Computed values

Crystal; Symmetry; System; measured; Method; Remark; Result
MgBe7S5Se3; P3m1; -; -; DD-r2SCANH; -; "calculated smallest direct gap 5.101 eV; median energy of the optical transitions 8.733 eV"
tetragonal Pd4 W1; I4/m, tetragonal; -; -; vdW-DF-C09; doubtful: the average over energy may be far from the value at the Fermi level itself, and can even change the other way; density of states within about 0.2 eV of the Fermi level 0.752 states/eV per atom
Sr4Li3AgTe4F4; I-42m; -3% uniaxial strain along [110], other dimensions held; -; PBEsol; -; "energy relative to the unstrained cell 5.731 meV/atom; uniaxial stress, positive in tension -2.911 GPa"
tetragonal C1 O1 Rb1; I4/mmm, tetragonal; -; -; r²SCAN; doubtful; hole mass (harmonic mean over directions) 2.766 m_e
rhombohedral Br1 I6 Rb1; R-3m, rhombohedral; -; -; PBEsol; -; volume 45.9 Å³/atom
triclinic Cr3 Se4; P-1, triclinic; +3% biaxial strain in the (001) plane, other dimensions held; -; HISS; -; net magnetic moment 0.00 μB/atom
In2MnZnF6; Fm-3m; -2% uniaxial strain along [110]; -; N12; -; largest spin moment on one atom 4.513 μB
tetragonal Ag1 Fe1 O4; I-4, tetragonal; +1.6% biaxial strain in the (100) plane; -; PBEsol+SOC; -; "density of states within about 0.2 eV of the Fermi level 0.570 states/eV per atom; largest spin moment on one atom 0.703 μB; largest orbital moment on one atom, in size 0.015 μB"
triclinic C18H14O2Se2; P-1, triclinic; -0.75% biaxial strain in the (010) plane; -; evGW0@r2SCAN; -; calculated band gap 2.01 eV
cubic elemental phosphorus (P); Pm-3m, cubic; -; P (Cmce): volume 19.03 Å³/atom (293 K, diffraction); r2SCAN+D3(BJ); -; volume 14.1 Å³/atom
ZrSe3; P21/m; +0.75% shear strain between [010] and [100]; -; GFN1-xTB (tight binding); doubtful: it relaxed to a cell whose proportions differ from the given one's by over 8%; calculated smallest direct gap 0.456 eV
monoclinic Al4 Co2 Cu1; C2/m, monoclinic; -; -; r²SCAN; -; "lattice constant a 10.31 Å; lattice constant b 2.752 Å; lattice constant c 6.655 Å; density 5.089 g/cm³; mean distance to the nearest neighbour 2.436 Å; β of the conventional cell 91.91 °"
tetragonal Au2 Ni1 Sn1; P4/mmm, tetragonal; -; -; r²SCAN; doubtful; mean Fermi velocity 6.236 10⁵ m/s
Mg2CdSnSe4; Fmmm; -; -; SevenNet-l3i5 (machine-learned potential); -; bulk modulus 55 GPa
Ti2Pt3S3Se7; P3m1; -; -; OFR2; -; density of states within about 0.4 eV of the Fermi level 0.249 states/eV per atom
orthorhombic Co1 Cu1 F4; Immm, orthorhombic; -; -; LDA; -; net magnetic moment 0.05 μB/atom
orthorhombic Au2 Cu3 In2 Ni1; Amm2, orthorhombic; -; -; HSE12+SOC; -; calculated band gap 0.00 eV
tetragonal Ba1 Cl4 Sn1; P4/mmm, tetragonal; -; -; r²SCAN; -; bulk modulus 37 GPa
trigonal Br2 La2 Sn1; P-3m1, trigonal; -; -; rev-vdW-DF2; -; "density 5.288 g/cm³; mean distance to the nearest neighbour 3.122 Å; lattice constant a 4.565 Å; lattice constant c 9.681 Å; mean distance from the Sn site to its 6 nearest neighbours 3.205 Å"
cubic Co1 Hf1 Mn1 Sn1; F-43m, cubic; -; -; PET-OMat-S (machine-learned potential); -; formation energy -0.23 eV/atom
rhombohedral Ag1 Co3 In2 Sn2; R3m, rhombohedral; on the lattice of Co3Ni2AgIn2; -; r²SCAN; -; "density of states within about 0.2 eV of the Fermi level 0.513 states/eV per atom; spin polarisation near the Fermi level -34.01 %; largest spin moment on one atom 0.976 μB"
triclinic Ge3 Ni1 Pt2 Ti2 Zr1; P1, triclinic; P1 order with 50% unlike pairs; -; r²SCAN; -; calculated band gap 0.87 eV
trigonal Cs2 La2 O1 Se3; P3m1, trigonal; -; -; HSE06; -; calculated band gap 2.36 eV
Mn2Cr3AlS8; R-3m; -; -; HSE06; -; net magnetic moment 0.07 μB/atom
rhombohedral Al6 Co1 Ru1; R3m, rhombohedral; -; -; SevenNet-0 (machine-learned potential); -; formation energy -0.10 eV/atom
tetragonal Ru1 Si1 Zr1; P4/nmm, tetragonal; -; -; LDA; -; density of states within about 0.2 eV of the Fermi level 0.508 states/eV per atom
CoRuAs2; P21/m; on the lattice of CoRuP2; -; PBEsol; -; density of states within about 0.2 eV of the Fermi level 0.390 states/eV per atom
Hf4AlC3; P63/mmc; -0.5% biaxial strain in the (11-20) plane; -; r²SCAN; -; "density of states within about 0.4 eV of the Fermi level 0.206 states/eV per atom; energy relative to the unstrained cell 0.946 meV/atom; mean in-plane stress, positive in tension -2.088 GPa"
tetragonal Rh1 Ta1; P4/mmm, tetragonal; -; -; PBEsol; without LO-TO splitting; highest zone-center phonon frequency 201 cm-1
rhombohedral Al1 Na1 S1 Se1; R3m, rhombohedral; -; -; HSE06; doubtful: it includes the strain energy of another functional's geometry; formation energy -1.20 eV/atom
cubic perovskite sodium metatantalate; -; -; -; LDA; doubtful; hole mass (harmonic mean over directions) 1.581 m_e
triclinic C7H10O5; P1, triclinic; -; volume 8.71 Å³/atom (100 K, diffraction); BEEF-vdW; -; volume 9.1 Å³/atom